DFT results

With r2SCAN, we obtain for Hf5ScN6 (No. 12) an average volume per atom of 11.5 Å³/atom. Calculations on rock-salt LiBr (Fm-3m) with r2SCAN+rVV10 yield an average volume per atom of 20.1 Å³/atom. As measured, it has a volume of 20.81 Å³/atom (diffraction). With r2SCAN, we obtain for WVO4 (No. 60) an average volume per atom of 10.5 Å³/atom. With AFQMC on cohesion (with the RPA's size correction), we obtain for AgCd2F5 (P3m1) an E_coh (AFQMC) of 3.16 eV/atom and a relative correlation contribution to the cohesive energy of 32 %. Calculations on TcGd3O7 (No. 38) with r2SCAN (remark: the magnetic order is undecided) yield a highest magnetic moment on any atom of 6.88 μ_B, a saturation magnetic polarisation J_s of 0.00 T and an energy gain of the FM state over the most stable alternative spin configuration of -7.8 meV per magnetic atom. Calculations on MgZrB2O6 (No. 148) with HSE06 yield a calculated minimum direct band gap of 6.17 eV. Calculations on MnFeSiO4 (Pnma) with derived from the RPA on the spins' coupling (on r2SCAN+U's orbitals) yield a RPA stabilization energy of the lowest antiferro- or ferrimagnetic order over FM of 21 meV per magnetic atom. With r2SCAN, we obtain for shirokshinite (Mg2NaKSi4O10F2) a modulus of rigidity of 29 GPa and an E-modulus of 76 GPa. Calculations on Ba3Ga(BO3)3 (R-3) with derived from the RPA on the volume (on r2SCAN's orbitals) yield a theoretical density from the RPA equilibrium volume of 5.23 g/cm^3. Calculations on Ga2In6PtO8 (No. 225) with r2SCAN yield an average volume per atom of 14.8 Å³/atom. With r2SCAN, we obtain for Ruddlesden-Popper Mn2Sr3O7 a density of 5.59 g/cm^3, an energy relative to the most stable decomposition products of 13 meV/atom and an atomisation energy per atom of 5.35 eV/atom. With r2SCAN, we obtain for Ga5MnV (No. 65) an average volume per atom of 15.0 Å³/atom. Calculations on CoNi2O4 spinel (No. 227) with r2SCAN yield a modulus of rigidity of 72 GPa and an E-modulus of 195 GPa. With r2SCAN+rVV10, we obtain for Hg3AsBr3 (Pnma) a density of 7.53 g/cm^3, an energy relative to the most stable decomposition products of 13 meV/atom and an atomisation energy per atom of 1.80 eV/atom. With r2SCAN, we obtain for Bi4Au3Nd3 (No. 220) an average volume per atom of 27.1 Å³/atom. With HSE06, we obtain for Li2GeTe3 (Cc) a calculated electronic band gap of 1.37 eV. Calculations on the (111) facet of SnHg2Th (No. 123) with r2SCAN yield a surface energy σ of 0.79 J m⁻². Calculations on SrLiB3S6 (No. 9) with r2SCAN+rVV10 yield a total magnetic moment per atom of 0.00 μB/atom. With r2SCAN+U, we obtain for Fe3O8 (No. 166) a total magnetic moment per atom of 0.00 μB/atom. With r2SCAN, we obtain for Mn2MgO4 (No. 141) a highest magnetic moment on any atom of 3.24 μ_B, a saturation magnetic polarisation J_s of 0.00 T and an energy gain of the FM state over the most stable alternative spin configuration of -70 meV per magnetic atom. Measurements on Mn2MgO4 (phase not stated) find a saturation moment per atom of 0.029 μB (4.2 K, approximate). With HSE06, we obtain for SrNaAs (No. 189) a calculated minimum direct band gap of 1.61 eV. With r2SCAN, we obtain for the (110) facet of LaNa3O3 (No. 221) a surface energy σ of 0.74 J m⁻². Calculations on CdHgSeS (No. 160) with AFQMC on cohesion (with the RPA's size correction) yield an E_coh (AFQMC) of 2.326 eV/atom and a relative correlation contribution to the cohesive energy of 48 %. Calculations on V2S3 (No. 11) with r2SCAN yield an average volume per atom of 17.2 Å³/atom.